| Compound | Symmetry | Case | Functional | Remark | Result | expt. |
|---|---|---|---|---|---|---|
| WMoSe4 | - | sheet | rSCAN | - | VBM depth below vacuum 5.44 eV | - |
| Ge4S2SeTe | Pm | -2% biaxial strain in the (001) plane | DFT (LDA) | - | energy relative to the unstrained structure 6.772 meV/atom; mean biaxial stress (tension positive) -2.470 GPa | - |
| ScAl3O6 | R3, no. 146 | - | DFT-PBE | - | conduction-band effective mass 2.48 m_0 | - |
| CuAu-ordered AlGaAs2 | P-4m2 | - | DFT-PBE | - | cell volume per atom 23.6 Å³ per atom | - |
| Hf2ZrO6 | Immm, no. 71 | - | DFT-PBEsol | - | unit-cell parameter a 3.571 angstrom; lattice constant b 5.050 angstrom; c-axis length 10.71 angstrom; D_calc 9.353 g/cc; mean nearest-neighbour (NN) spacing 2.184 angstrom | - |
| Mn2NCl | P3m1, no. 156 | magnetic ordering: ferromagnetic | DFT-PBEsol | - | unit-cell parameter a 3.137 angstrom; c-axis length 5.864 angstrom; D_calc 5.294 g/cc; mean nearest-neighbour (NN) spacing 1.947 angstrom | - |
| FePt3Si4 | R3, no. 146 | - | SevenNet-l3i5 (machine-learned potential) | - | formation enthalpy -0.50 eV atom⁻¹ | - |
| cubic cesium triiodogermanate | - | - | PET-OMat-S (machine-learned potential) | - | cell volume per atom 43.5 Å³ per atom | CsGeI3 (R3m): volume 42.79 Å³/atom (293 K, diffraction) |
| Ga4Se3S | P3m1, no. 156 | -1% axial strain in the [1-100] direction | PET-OMat-S+D3(BJ) (machine-learned potential) | - | energy relative to the unstrained structure 0.654 meV/atom; σ (uniaxial, tension positive) -0.923 GPa | - |
| Ga6AlN7 | C2/m, no. 12 | cell parameters taken from Sc6AlN7 | HSE06+D3(BJ)-ATM | - | theoretical energy band gap 1.11 eV | - |
| V2O5 (divanadium pentoxide) | C2/m, no. 12 | - | PBE+D3(BJ) | - | formation enthalpy -2.09 eV atom⁻¹ | V2O5 (orthorhombic, Pmmn): formation enthalpy -1551 kJ/mol (298 K) |
| ZrSnO4 | P-4m2, no. 115 | - | DFT-PBEsol | doubtful: it includes the strain energy of another functional's geometry | formation enthalpy -2.52 eV atom⁻¹ | - |
| NiSbSe4 | P2/m, no. 10 | biaxially strained by +2.25% in the (001) plane | DFT-PBEsol | - | d_max from Ni to its first coordination shell 2.460 angstrom; relative change in the (001) interplanar spacing -1.903 % | - |
| tetragonal silicon(IV) sulfide | - | - | GW (G0W0@PBE) | - | theoretical energy band gap 4.07 eV | - |
| monoclinic tungsten diphosphide | - | - | DFT-PBEsol | - | unit-cell parameter a 8.462 angstrom; lattice constant b 3.150 angstrom; c-axis length 7.452 angstrom; D_calc 9.420 g/cc; mean nearest-neighbour (NN) spacing 2.379 angstrom; interaxial angle β in the conventional cell 119.2 degrees | a = 8.49, b = 3.162, c = 7.456 Å (alpha, monoclinic OsGe2-type, single crystal, single-crystal X-ray diffraction, on the paper's own axes), density 9.3 g/cm³ (α) |
| CdZnSSe | Pmm2 | at 1.5 GPa | LDA (VWN) | - | m_h* (harmonic average over directions) 0.218 m_0 | - |
| NbTiGe2 | Pmmm, no. 47 | - | PET-OMat-S (machine-learned potential) | - | formation enthalpy -0.34 eV atom⁻¹ | - |
| Ni3Al5 | P4/mmm, no. 123 | - | DFT-PBEsol | - | unit-cell parameter a 3.838 angstrom; c-axis length 6.910 angstrom; D_calc 5.072 g/cc; mean nearest-neighbour (NN) spacing 2.533 angstrom; minimum first-shell distance around Al 2.482 angstrom; d_max from Al to its first coordination shell 2.714 angstrom | - |
| CuZnPb2O6 | R3, no. 146 | - | PBE+U | doubtful | total magnetic moment per atom 0.11 μ_B/atom | - |
| CdIn2SnSb4 | Cm | -0.75% biaxial strain in the (001) plane | DFT-PBEsol | - | energy relative to the unstrained structure 0.832 meV/atom; mean biaxial stress (tension positive) -0.496 GPa | - |
| NiSi2 (nickel disilicide) | Fm-3m, no. 225 | - | PET-OMat-S (machine-learned potential) | - | cell volume per atom 13.3 Å³ per atom | volume 13.17 Å³/atom (diffraction) |
| Cd5Zn5S2Te8 | Cm, no. 8 | biaxially strained by -1% in the (100) plane | DFT-PBEsol | doubtful: the gap is so narrow that the bands may be inverted | conduction-band effective mass 0.07 m_0 | - |
| RbCdFeF6 | Imma, no. 74 | - | PBE+U | - | maximum spin magnetic moment on a single atom 4.410 Bohr magnetons | - |
| TiScO3 | R3c, no. 161 | - | r2SCAN+rVV10 | doubtful: it includes the strain energy of another functional's geometry | formation enthalpy -3.54 eV atom⁻¹ | - |